DFT results

Task: estimate the HSE result for the (10-10) surface of TiCu2 (space group P6/mmm) (7.3 Å film).
Answer: vacuum work function 4.8 eV

Task: estimate the rVV10 result for the Sb_Se defect in 2H-TaSe2 (1 in every 16 substituted).
Answer: N(E) within ~0.4 eV of E_F 0.703 states/eV per atom

Q: What does r2SCAN+SOC give for the (101) facet of Sn2Rh2Sr (space group I4/mmm, #139) (thickness t = 8.2 Å)?
A: The vacuum work function is 4.1 eV.

Q: What does rev-vdW-DF2 give for the Ga_Al defect in AlCoRuHf (space group F-43m, #216) (1 in every 8 substituted) (remark: doubtful: it includes the strain energy of another functional's geometry)?
A: The substitutional energy is 0.5 eV.

Task: estimate the r²SCAN result for Sn3GaCu4Sr2 (space group P-4m2, #115).
Answer: a 4.466 Å and lattice parameter c 10.64 Å

Q: What does HSE give for the neutral Hf_Al defect (13-fold site) in Al5Rh2Hf (space group I4/mmm, #139) (cell size N_atoms = 40)?
A: The N(E) within ~0.4 eV of E_F is 0.311 states/eV per atom.

Task: estimate the r²SCAN result for a (101) film of TaAu (about 8 Å thick ({221} on the underlying cubic axes), with Hg for the outermost Au).
Answer: vacuum work function 4.3 eV

Task: estimate the HSE result for a neutral Si vacancy in Hf2TiSi2 (space group P4/mbm) (30-atom cell).
Answer: N(E) within ~0.4 eV of E_F 0.628 states/eV per atom

Task: estimate the PET-OMAD-S (machine-learned potential) result for the neutral Vac_Rh defect in Rh3ScB4 (space group P6_3/m, #176) (vs. pure elements, 32 atoms/cell).
Answer: energy of formation 3.4 eV

Q: What does GGA-PBEsol give for β-V2Mn2O7 (space group C2/m, #12)?
A: The maximum spin magnetic moment on a single atom is 3.872 Bohr magnetons.
Experimentally, V2Mn2O7 (alpha, triclinic, P-1) has an ordered moment of 5.19 μB (single crystal, for Mn, 4 K, single-crystal neutron diffraction refinement).

Q: What does r²SCAN give for the (010) facet of Au3Sb2 (space group Ibam, #72) (thickness t = 22.7 Å)?
A: The mean distance to the closest neighbouring atom is 2.754 Å, the geometric slab thickness excluding atomic radii is 20.39 Å and the shortest interatomic distance d_min is 2.681 Å.

Q: What does MACE-MPA-0 (machine-learned potential) give for the (101) facet of AgPd3Ti2 (space group P4/mmm, #123) (thickness t = 11.0 Å)?
A: The specific surface energy is 1.6 J m-2.

Q: What does PET-OMAD-S (machine-learned potential) give for Ge2Si13As (space group P1, #1) (middle one of the dopant pairs)?
A: The energy of the pair relative to the two isolated defects is 0.292 eV.

Q: What does MACE-MPA-0 (machine-learned potential) give for Ru3NbTa (space group Cmcm, #63)?
A: The aggregate shear-wave velocity V_S is 2.069 km s⁻¹ and the θ_D^el is 276.9 K.

Q: What does r²SCAN give for Pt2Te (space group C2/m, #12)?
A: The a is 11.59 Å, the cell length b is 3.827 Å and the lattice parameter c is 5.283 Å.

Q: What does GGA-PBEsol give for the (010) facet of Pb5S2SeTe2 (space group C2/m, #12) (thickness t = 8.7 Å)?
A: The specific surface energy is 0.3 J m-2.